DFT results

PET-OMAD-S+D3(BJ) (machine-learned potential) gives ordered In0.5Ga0.5Se in R3m an atomic volume of 25.0 Å3/atom.

PBEsol gives TaNbC in P3m1 an elastic stiffness constant C33 of 484.4 GPa, an elastic stiffness constant C44 of 107.5 GPa and a ν (Hill average) of 0.284.

r2SCAN gives HfNbC2 in Pmmn a mean density of states in a window of roughly ±0.2 eV centred on EF of 0.293 states/eV per atom.

SevenNet-0 (machine-learned potential) predicts that a NbP(110) slab in I41md (film thickness 5.9 Å) has a surface energy per unit area of 1.70 J/m^2.

r2SCAN predicts that neutral antisite gallium on the lithium sublattice (next to 7 Ga and 7 Li) in Li3Ga2 in R-3m (35-atom simulation cell) has a mean density of states in a window of roughly ±0.4 eV centred on EF of 0.180 states/eV per atom.

revPBE predicts that GeSb2Se4 in R3m (remark: doubtful: the gap is so narrow that the bands may be inverted) has a harmonic average of the effective mass of holes over crystal directions of 0.185 m_0.

PBE gives a rutile GeO2(110) slab (film thickness 15.6 Å) (remark: doubtful: it includes the strain energy of another functional's geometry) a surface energy per unit area of 0.86 J/m^2.

rigid-ion Morse (force field) predicts that the (001) surface of rutile-type ZrO2 in P42/mnm (4.8 Å film) has a surface energy per unit area of 3.09 J/m^2. Experiment gives ZrO2 (monoclinic, P21/c) a mean surface energy of 1.9 J/m² (surface enthalpy, derived from calorimetric data).

PBEsol gives an ordered W0.6Mo0.4(010) slab in Fmmm (film thickness 8.9 Å) a WF of 4.89 eV.

r2SCAN predicts that a neutral Hf vacancy in rock-salt HfN in Fm-3m (54-atom cell, Hf-rich) (remark: doubtful) has a formation enthalpy of 1.43 eV.

PBEsol+D3(BJ) gives beta-InSe a computed minimum direct band gap of 0.270 eV. As measured, it has a band gap of 1.27 eV (300 K, optical absorption).

PBE predicts that the (111) surface of Mo in Im-3m (4.6 Å film) (remark: doubtful) has a WF of 3.93 eV. Experiment gives it a work function of 4.67 eV (bcc, (111) face, field emission).

PBE gives a neutral O vacancy (site 1 of 2) in Ga3AlO6 in R3 (40-atom cell, from the pure elements) a formation enthalpy of 4.64 eV.

PET-OMat-S (machine-learned potential) predicts that TiWSi4 in F222 has an atomic volume of 13.9 Å3/atom.

PBEsol predicts that the (11-20) surface of Cd2Mn3Te5 in R3m (9.0 Å film) (remark: not the ground state) has a mean nearest-neighbour (NN) spacing of 2.683 Å, a film thickness t from the outermost nuclear positions of 7.388 Å and a smallest interatomic separation of 2.643 Å.

PBE predicts that La2CrAlO6 in R-3 has a lattice parameter a of 5.498 Å and a unit-cell parameter c of 13.28 Å.

PBE predicts that the (110) surface of zinc-blende GaAs in F-43m (12.2 Å film) has an E_vac − E_VBM of 4.92 eV. When it is measured, the ionisation energy is 5.56 eV (single crystal, (110) face, cleaved surface, photoelectric yield).

SevenNet-l3i5 (machine-learned potential) gives a MnCuZn2(110) slab in P4/mmm (film thickness 3.8 Å) a surface energy per unit area of 1.27 J/m^2.

SCAN gives CaPbTi2O6 in Pmm2 an atomic volume of 12.8 Å3/atom.

Stillinger-Weber (force field) predicts that ordered Zn0.25Cd0.75S in P-43m has an atomic volume of 23.5 Å3/atom.

PBE predicts that Co substituting for Fe in pyrite FeS2 in Pa-3 (1 in 8) (remark: doubtful) has a M_tot per cell of 0.330 μB and a maximum local spin moment of 0.164 μB.

PBEsol predicts that an InGaZnO4(11-20) slab in R3m (film thickness 5.0 Å) has a surface energy per unit area of 1.22 J/m^2.

MACE-MPA-0 (machine-learned potential) gives SbCrO3 in R32 an atomic volume of 12.8 Å3/atom.

PBE predicts that Co2NiAl in I4/mmm has a mean density of states in a window of roughly ±0.2 eV centred on EF of 1.214 states/eV per atom, a Fermi-surface average of vF of 2.223 10⁵ m/s, a spin polarisation near the Fermi level of -69.47 % and a maximum local spin moment of 1.278 μB.